DFT results

LDA predicts that VMo [Fd-3m] has an average volume per atom of 13.8 Å³ per atom.
r2SCAN predicts that CuAu-ordered GaAlN2 [P-4m2] (at 12 GPa) has an average volume per atom of 10.3 Å³ per atom.
PBEsol predicts that AgGa3As2Te2 [P-4m2] (remark: doubtful: two programs disagree under PBEsol) has an average volume per atom of 26.2 Å³ per atom.
PBEsol predicts that TiSiC2 [P3m1] (-2% uniaxial strain along [0001]) has an average volume per atom of 11.4 Å³ per atom.
Experimentally, Sc2O3 (Ia-3) has a volume of 11.92 Å³/atom (diffraction). r2SCAN+D3(BJ)+SOC predicts that scandia [Pbcn] has an average volume per atom of 11.2 Å³ per atom.
TM predicts that VCo [Pm-3m] has an average volume per atom of 11.9 Å³ per atom.
N12 gives AgCuHgGeSe4 [I-4] (-1% biaxial strain in the (100) plane) an average volume per atom of 24.5 Å³ per atom.
r2SCAN predicts that In2Ga3P2As3 [Imm2] (+1% biaxial strain in the (001) plane) has an average volume per atom of 24.1 Å³ per atom.